DFT results

Compound	Space group	System	Theory	Remark	Highest optical phonon frequency at Γ [1/cm]	observed
white tin (Sn)	-	biaxially strained by +4.5% in the (001) plane, cell otherwise fixed	SevenNet-0 (machine-learned potential)	without LO-TO splitting	51	unstrained Sn (beta-Sn, body-centred tetragonal, I41/amd): highest zone-centre phonon 125.1 cm⁻¹ (300 K, Raman scattering)
wurtzite AlN	P63mc	at 20 GPa	LDA	without LO-TO splitting	802	AlN (F-43m): highest zone-centre phonon 646 cm⁻¹ (film, infrared spectroscopic ellipsometry)
2H-GaAgO2	-	-	PBEsol	without LO-TO splitting	687	GaAgO2 (3-layer polytype, R-3m): highest zone-centre phonon 674 cm⁻¹ (powder, Raman)
NiAs-type TiAs	P63/mmc	-	PBEsol	without LO-TO splitting	282	-
ordered Hg0.5Zn0.5S	P3m1	-	PET-MAD-S 1.6 (machine-learned potential)	without LO-TO splitting	323	-
ordered Mg0.5Zn0.5O	P63mc	-	PBEsol	without LO-TO splitting	632	-
AlNiRuTa	P4mm	-	PBEsol	without LO-TO splitting	328	-
ordered Cd0.5Zn0.5Se	P-4m2	P = 2 GPa	PBEsol	without LO-TO splitting	217	-
ordered PtGe0.5Si0.5	P4/mmm	at the lattice parameters of Ru2GeSi	PET-OMat-S (machine-learned potential)	without LO-TO splitting	366	-
ordered Cd0.5Zn0.5S	P-4m2	+1.2% (001) biaxial strain	PET-OMAD-S+D3(BJ) (machine-learned potential)	without LO-TO splitting	311	-
GaAl2N3	Immm	-	PBEsol	without LO-TO splitting	645	-
Ba2N	R-3m	+2% (0001) biaxial strain	PBEsol	without LO-TO splitting	308	-